Computed values

Calculations on cubic CsSnI3 (Pm-3m) with HSE yield a computed smallest valence-to-conduction band separation at the same k-point of 0.66 eV.

Calculations on CsTlI₃ (Pm3̄m) with r²SCAN+rVV10 yield a formation energy of -0.98 eV atom⁻¹.

With r²SCAN, we obtain for iron arsenide sulfide (Fdd2) a magnetic moment of 0.00 μ_B/atom.

Calculations on CdI2-type cobalt(IV) oxide (element: Li) with r²SCAN+U yield an average binding energy per Li atom in the voids of 4.31 eV, a mean lithium intercalation potential of 4.31 V, a relative volume change on filling with lithium of 1.3 %, a number of Li atoms inserted per formula unit of 1 and a decomposition energy after filling with lithium (negative if stable) of -58 meV per atom.

With r²SCAN, we obtain for Ba₂SrV₂O₈ (R3̄m) a theoretical density of 4.97 g/cc, an E_compound − E_competing phases of 2 meV per atom and a cohesive energy of 6.06 eV atom⁻¹.

Calculations on Na₂Li₃Fe₅O₁₀ (P1̄) with r²SCAN+U (remark: the magnetic order is undecided) yield a magnetic moment of 1.12 μ_B/atom.

Calculations on TlScS₂ (P6₃/mmc) with HSE yield a computed E_gap of 1.11 eV. In experiments on it, the band gap is 1.51 eV (optical).

Calculations on LaCu12Be (Fm-3c) with r²SCAN+rVV10 yield a formation energy of -0.10 eV atom⁻¹.

Calculations on LiMnBi (P4/nmm) with r²SCAN with spin-orbit coupling in second variation yield an orbital magnetic moment of the most magnetic atom (r2SCAN) of 0.081 μ_B.

Calculations on plumbous chloride (P6₃mc) with r²SCAN+rVV10 yield a formation energy of -1.38 eV atom⁻¹. When PbCl2 (Pnma) is measured, the formation enthalpy is -359.5 kJ/mol (at 298 K).

With r²SCAN+D4, we obtain for SbOF₃ (I4̄3m) a theoretical density of 4.74 g/cc and an E_compound − E_competing phases of 22 meV per atom.

With r²SCAN, we obtain for CsVCl₆ (F4̄3m) a cell volume per atom of 33.0 Å3/atom.

Calculations on Cu2AsP3 (P-1) with r²SCAN (remark: the crystal is unstable) yield an energy released on O₂ uptake of 5.83 eV per molecule.

Calculations on Cs₂MgGe₄ (Fddd) with r²SCAN yield a cell volume per atom of 39.0 Å3/atom.

With r²SCAN+U, we obtain for Li₂Co₂(SO₄)₃ (P1) a magnetic moment of 0.00 μ_B/atom.

Calculations on molybdic anhydride (P4/ncc) with r²SCAN+U yield a cell volume per atom of 13.6 Å3/atom. When MoO3 (Pnma) is measured, the volume is 12.69 Å³/atom (diffraction).